## tetragonal SrZnW2O8 (strontium zinc tungsten oxide) (space group I-4, #82)
HSE06 hybrid DFT results
calculated lowest direct band-gap energy E_dir: 4.219 eV

## rhombohedral FePtO3 (iron platinum oxide) (space group R-3, #148)
r2SCAN meta-GGA results
remark: not the ground state
volume per atom: 10.9 Å³ per atom

## tetragonal potassium metaniobate, [001] axis strained by +2%, remaining dimensions unchanged
SevenNet-l3i5 (machine-learned potential) results
lowest optical-branch frequency at the BZ center (negative for an imaginary mode): -111.6 cm-1

## Hg5Se4Te (space group R3m), +2.4% uniaxial strain along [0001]
SevenNet-0 (machine-learned potential) results
remark: without LO-TO splitting
maximum zone-center phonon frequency (no LO-TO splitting): 155 cm-1

## tetragonal PbCdSn2Sb4 (lead cadmium tin antimonide) (space group I-4, #82), under biaxial strain of +0.8% in the (001) plane
r2SCAN meta-GGA results
lowest optical-branch frequency at the BZ center (negative for an imaginary mode): 22.99 cm-1

## orthorhombic Ta-Pt compound TaPt2 (space group Cmcm, #63), +0.75% [100] uniaxial strain
GGA-PBEsol results
distance from Pt to its farthest first-shell neighbor: 3.114 angstrom
average transverse strain: -0.221 %

## tetragonal SrNi2Si2 (strontium nickel silicide) (space group I4/mmm, #139), under biaxial strain of -2.4% in the (001) plane
MS0 results
volume per atom: 16.3 Å³ per atom

## tetragonal BaMg4Ge3 (barium magnesium germanide) (space group P4/mmm, #123)
DFT-LDA results
volume per atom: 22.4 Å³ per atom

## VWIr2 (space group Cmmm)
HISS+SOC results
calculated E_gap: 0.00 eV

## orthorhombic Y3GaSe2 (yttrium gallium selenide) (space group Immm, #71), under biaxial strain of -2% in the (001) plane
GGA-PBEsol results
electronic DOS in a window of about ±0.2 eV centered on the Fermi energy: 0.220 states/eV per atom
strain-induced change in total energy: 8.778 meV per atom
mean in-plane stress σ∥ (positive = tensile): -3.061 GPa

## TiGa2Al (space group I-4m2)
SCAN+rVV10 results
volume per atom: 15.3 Å³ per atom

## gahnite (zinc aluminate), under biaxial strain of -1% in the (110) plane
optB88-vdW results
volume per atom: 9.7 Å³ per atom
lab value: unstrained ZnAl2O4 (Fd-3m): volume = 9.44 Å³/atom (diffraction)